DFT results

PBE predicts that the (100) surface plane of MnP-type nickel monosilicide (Pnma, no. 62) (10.4 Å film) has a γ_surf of 2.09 J/m2.
HSE06@PBE predicts that the (100) surface plane of orthorhombic MgZnF4 (Cmmm, no. 65) (13.4 Å film) has a computed energy gap of 6.59 eV.
LDA gives the (010) surface plane of orthorhombic AuCuIn8 (C222, no. 21) (11.9 Å film) (remark: doubtful) a DOS near E_F (about ±0.2 eV) of 0.487 states/eV per atom.
r2SCAN gives the O_N defect (site 4 of 4) in rhombohedral GeSi2N4 (R3m, no. 160) (1 in 16) a lattice parameter along the a axis of 5.568 Å, a cell parameter along the c axis of 13.98 Å, an average of the 4 shortest interatomic distances from the doping site of 1.947 Å and a volume change per atom of 1.650 %.
PBEsol predicts that trigonal In3Ga2AlN6 (P3m1, no. 156) has a ρ_calc of 6.221 g/cm³, a mean distance to the closest neighbouring atom of 1.992 Å, a lattice parameter along the a axis of 3.333 Å, a cell parameter along the c axis of 33.02 Å and an average bond length from N to its 4 closest atoms of 2.051 Å.
optB88-vdW predicts that orthorhombic zirconium titanate (ZrTiO4) (Pmn2_1, no. 31) (remark: doubtful: it includes the strain energy of another functional's geometry) has a formation enthalpy of -3.39 eV atom⁻¹. In the lab, ZrTiO4 (orthorhombic alpha-PbO2 type, disordered, Pbcn) shows a formation enthalpy of -2015 kJ/mol (powder, 298 K, oxide-melt solution calorimetry with tabulated oxide enthalpies).
r²SCAN+rVV10 gives the (100) surface plane of rutile tin dioxide (P4_2/mnm, no. 136) (11.9 Å film) an ionization potential (IP) of 8.48 eV. Measurements on SnO2 (rutile, P42/mnm) find an ionisation energy of 8.5 eV.
WC predicts that the V_Ti^0 defect (6-fold site) in trigonal Ti4BNS2 (P-3m1, no. 164) (32-atom cell, from the pure elements) (remark: doubtful: it includes the strain energy of another functional's geometry) has an energy of formation of 5.58 eV.
PBE+rVV10L predicts that the (111) surface plane of cubic yttrium hexaboride (YB6) (Pm-3m, no. 221) (11.7 Å film) (remark: doubtful: it includes the strain energy of another functional's geometry) has a γ_surf of 1.63 J/m2.
AM05 gives the Al_Hg defect in tetragonal Zn2HgSeTe2 (I-4m2, no. 119) (1 in 5) (remark: doubtful: it includes the strain energy of another functional's geometry) a ΔE_sub of 0.29 eV.
PBE predicts that the (11-20) surface of Al3P2As (P3m1) (3.9 Å film) has a mean distance to the closest neighbouring atom of 2.329 Å, a distance between the top and bottom atomic planes of the slab of 2.613 Å and a shortest interatomic distance of 2.304 Å.
revPBE+D3(BJ) predicts that the (010) surface plane of orthorhombic calcium magnesium silicide (CaMgSi) (Pnma, no. 62) (8.8 Å film) has an ionization potential (IP) of 3.43 eV.
PBEsol predicts that the V_Na^0 defect (next to 1 Bi, 7 Na and 3 Sb) in hexagonal Na6SbBi (P-6m2, no. 187) (24-atom cell, from the pure elements) has an energy of formation of 1.26 eV.
r²SCANh gives the (100) surface plane of tetragonal Pb3STe2 (I4/mmm, no. 139) (8.9 Å film) a computed lowest direct band-gap energy E_dir of 1.359 eV.
r2SCAN predicts that cubic Hf3TiN4 (Pm-3m, no. 221) has a DOS near E_F (about ±0.4 eV) of 0.351 states/eV per atom.
PBEsol predicts that the C_N defect in rhombohedral Li5NCl2 (R-3m, no. 166) (1 in 4) has a lattice parameter along the a axis of 3.625 Å, a cell parameter along the c axis of 28.63 Å, an average of the 8 shortest interatomic distances from the doping site of 2.130 Å and a volume change per atom of 2.053 %.
PBE predicts that the (110) surface plane of cubic boron phosphide (6.4 Å film) has a γ_surf of 1.94 J/m2.
PET-OMat-S (machine-learned potential) gives tetragonal CaCo2As2 (I4/mmm, no. 139) a V/N of 16.5 Å3/atom.
LAK predicts that orthorhombic Nb2VSnO8 (Imm2, no. 44) (remark: doubtful: it includes the strain energy of another functional's geometry) has a formation energy referenced to the Immm phases of VSn3O8 and Nb3VO8 of 5.825 meV/atom.
HSE06@PBE gives the (110) surface plane of tetragonal silver indium sulfide (6.2 Å film) a computed lowest direct band-gap energy E_dir of 2.517 eV. When bulk AgInS2 (chalcopyrite, I-42d) is measured, the band gap is 1.9 eV.
PBEsol gives the (11-20) surface plane of trigonal GaBP2 (P3m1, no. 156) (3.5 Å film) an EA of 4.38 eV.
PW91 predicts that the (001) surface of rock-salt ScP (Fm-3m) (5.3 Å film) (remark: doubtful: it includes the strain energy of another functional's geometry) has a γ_surf of 0.72 J/m2.
LDA gives Al4NPAs2 (Cm) a computed E_LUMO − E_HOMO of 0.113 eV.
revPBE predicts that the (100) surface plane of tetragonal CaCo2P2 (I4/mmm, no. 139) (7.7 Å film) has a DOS near E_F (about ±0.2 eV) of 0.548 states/eV per atom and a maximum local spin moment of 0.000 μ_B.